Calculated properties

Compound, Symmetry, Case, Theory, Remark, IP [eV], experiment
Ga5PAs2Sb2, Imm2, "(100) surface, 8.3 Å film", GGA-PBE, -, 4.83, -
ordered InP0.5Sb0.5, -, "thin film exposing the (11-20) face, film thickness ~9 Å, {110}-oriented with respect to the parent cubic axes, As in place of the outermost Sb", HSE, -, 5.36, -
NbO5Ta, Cm, "(010) face, t_film = 7.7 Å", r²SCAN, -, 6.80, -
ordered W0.5Mo0.5O3, Pmn21, "freestanding sheet, 1 monolayer", r2SCAN+rVV10, doubtful, 9.16, -
ordered MgI0.75Br1.25, -, freestanding sheet, LDA, -, 6.51, -
YCl3, C2/m, "sheet, 2 layers", LAK, -, 8.77, -
AlTaO4, Pbcn, "(010) surface, 11.3 Å film", GGA-PBE, -, 6.98, -
ordered Mg0.5Zn0.5O, P4/mmm, "(110) face, t_film = 8.5 Å", PBE+D3, -, 4.55, -
wurtzite InSb, P63mc, "(11-20) surface, 4.6 Å film", HSE03, -, 5.32, InSb (F-43m): ionisation energy = 4.77 eV (photothreshold)
CuPt-ordered InGaSb2, R3m, "(11-20) surface, 8.9 Å film", GGA-PBEsol, -, 4.59, -
SnGeBi4Te8, P-1, "sheet, 2 layers", LDA, -, 5.20, -
ordered Mg0.5Zn0.5Se, R-3m, "(10-10) face, t_film = 5.5 Å", PBEsol+D3(BJ), -, 5.19, -
GeSi2N4, P21/m, "(010) surface, 4.4 Å film", PBE+D3(BJ), -, 5.81, -
ordered Mg0.4Cd0.6Te, R3m, "(11-20) face, t_film = 9.2 Å", GGA-PBEsol, -, 5.52, -
Al2GaN3, P-3m1, "(11-20) face, t_film = 8.7 Å", r²SCAN, -, 4.83, -
Ge2SSe, P21/m, "sheet, 4 layers", HSE06@PBE, -, 5.01, "Ge2SSe (alloy, Pnma): ionisation energy = 5.6 eV (XPS)"
AlAs3Ga2, Imm2, "(010) face, t_film = 12.2 Å", PBE+D3, -, 5.08, -
MoW2S3Te3, -, sheet, HSE06@PBE, doubtful, 5.95, -
ordered Ga0.5Al0.5As, Cm, "(010) face, t_film = 8.0 Å", HSE06@PBE, -, 5.54, -
ordered InAs0.4Sb0.6, R3m, "(11-20) face, t_film = 4.5 Å", HSE, -, 5.30, -
Zn5S4Te, I-4m2, "(100) surface, 5.9 Å film", GGA-PBEsol, -, 5.02, -
4H-silicon carbide, P63mc, "(10-10) face, 10.7 Å thick hydrogen-passivated film", PBEsol+D3(BJ), -, 4.95, -
Cu2GaInO4, P-3m1, "(11-20) face, t_film = 6.3 Å", LDA, -, 5.28, -
silver oxide (Ag2O), -, "thin film exposing the (111) face, approx. thickness 11 Å, Se instead of the outermost O", GGA-PBE, -, 5.04, -